First-principles data

Crystal; Space group; System; Functional; Remark; Result; lab value
NiNbO4; I41md; -; r2SCAN; -; lowest ω_opt(Γ) (< 0 if imaginary) 90.04 cm^-1; -
Nb4Mo4O19N; I4mm; -; LDA; -; electronic DOS in a window of about ±0.4 eV centered on the Fermi energy 0.269 states/eV per atom; -
Hf3Ge2; P4/mbm; Fe substituting for Ge, 1 in 12; SOGGA11; -; electronic DOS in a window of about ±0.4 eV centered on the Fermi energy 0.701 states/eV per atom; -
Ba3ScPb2O9; P-3m1; -; r2SCAN+rVV10; -; electronic DOS in a window of about ±0.4 eV centered on the Fermi energy 0.669 states/eV per atom; -
Y2CF2; -; (11-20) film, about 7 Å thick (on the ordered crystal's own axes), with Bi for the outermost Y; r2SCAN; -; E_vac − E_VBM 3.79 eV; -
CaH4O2Cl2; C2/m; -; PBEsol; -; ΔEf -1.57 eV/atom; CaH4O2Cl2 (Pbcn): formation enthalpy -1403 kJ/mol
Ag2Cu2TiS4; I-42m; Sb substituting for S, 1 in 16; r2SCAN+D3(BJ)-ATM; doubtful; "total magnetic moment per cell 0.333 μB; max. atomic spin moment ms 0.056 μB"; -
MoCoNi (11-20) surface; P3m1; 6.5 Å film; TM; doubtful: it includes the strain energy of another functional's geometry; γ_surf 2.71 J/m2; -
Ca8PdAu5; I-4; neutral Ca self-interstitial, 28-atom cell; LDA; -; electronic DOS in a window of about ±0.4 eV centered on the Fermi energy 0.577 states/eV per atom; -
PbO2 (001) surface; Pnma; 5.6 Å film; r2SCAN; -; electron affinity χ 7.15 eV; -
TiTaMo2 (110) surface; P4mm; 4.4 Å film; PBEsol; -; electronic DOS in a window of about ±0.2 eV centered on the Fermi energy 1.609 states/eV per atom; -
InAl2Sb3; Pm; neutral In vacancy (site 2 of 2), 24-atom cell, from the pure elements; PBEsol; doubtful; formation enthalpy 2.26 eV; -
Ge2Bi2Te5; R3m; Sb substituting for Ge (site 2 of 2), 1 in 8; r2SCAN+rVV10; -; "cell parameter a 4.279 angstrom; unit-cell parameter c 54.43 angstrom; average distance from the dopant site to its 3 nearest neighbors 2.949 angstrom; ΔV_atom/V_atom 0.992 %"; -
Cu2HgSiSeTe3; Cm; In substituting for Hg, 1 in 4; r2SCAN; -; substitution energy 0.07 eV; -
HfNb2Ir9; P-3m1; -; HSE06; -; cell volume per atom 14.8 Å³ per atom; -
Sc5IrPt4 (110) surface; P4/mmm; 9.3 Å film; r2SCAN; -; workfunction 3.76 eV; -
CoCuSn4; P4/mmm; Ni substituting for Cu, 1 in 4; PBEsol; -; substitution energy -0.71 eV; -
ScTi2Al4; I4/mmm; neutral Al on the Ti site, 28-atom cell; HSE06; -; electronic DOS in a window of about ±0.4 eV centered on the Fermi energy 0.555 states/eV per atom; -
HfPt2NiSi4; Pm; neutral Hf on the Ni site, 32-atom cell; HSE06; -; electronic DOS in a window of about ±0.4 eV centered on the Fermi energy 0.303 states/eV per atom; -
Ir2PdSi2 (100) surface; P4/mbm; 17.5 Å film; PBEsol; -; γ_surf 2.34 J/m2; -
Nb2Mo2O11; R-3m; -; rVV10; -; calculated smallest direct gap 2.182 eV; -
Tl4ZrTe4; C2/m; neutral vacant Te site (next to 4 Tl and 2 Zr), 27-atom cell, from the pure elements; OFR2; doubtful: it includes the strain energy of another functional's geometry; formation enthalpy 2.21 eV; -
ScIrGa (10-10) surface; P-62m; 18.2 Å film; HSE06; -; electronic DOS in a window of about ±0.2 eV centered on the Fermi energy 0.476 states/eV per atom; -
Ca3ZnMnO6; R-3c; Li substituting for Zn, 1 in 4; DD-r2SCANH; not the ground state; "calculated energy gap between occupied and unoccupied states 0.000 eV; total magnetic moment per cell 13 μB; max. atomic spin moment ms 2.738 μB"; -
Fe4CoAl5; P4/mmm; -; r2SCAN+rVV10; -; "electronic DOS in a window of about ±0.4 eV centered on the Fermi energy 0.766 states/eV per atom; DOS spin polarization near EF -68.81 %; max. atomic spin moment ms 1.158 μB"; -
Sn3Si4C3; Cm; -; vdW-DF-cx; doubtful: it includes the strain energy of another functional's geometry; ΔEf 0.33 eV/atom; -
ordered LiInS0.5Te1.5; C2; I substituting for Te (site 1 of 2), 1 in 12; PET-OMat-S (machine-learned potential); -; substitution energy -0.08 eV; -
Ti2In5; P4/mbm; vanadium substituting for Ti, 1 in 8; r2SCAN+rVV10; -; substitution energy 0.88 eV; -
RbScGeCl6; P312; neutral vacant Cl site, 27-atom cell; mTASK; -; "total magnetic moment per cell 1 μB; max. atomic spin moment ms 0.356 μB"; -
Nb2W2Mo3C7; P3m1; -; MACE-MPA-0 (machine-learned potential); -; "elastic constant C44 114.4 GPa; Poisson's ratio (Hill) 0.329"; -
CdSnWO6; P4_2nm; neutral vacant Cd site, 36-atom cell, from the pure elements; LDA; doubtful: it includes the strain energy of another functional's geometry; formation enthalpy 5.42 eV; -
ordered Cd0.6Hg0.4Se; Cm; Te substituting for Se (site 3 of 5), 1 in 15; r2SCAN; -; substitution energy 0.39 eV; -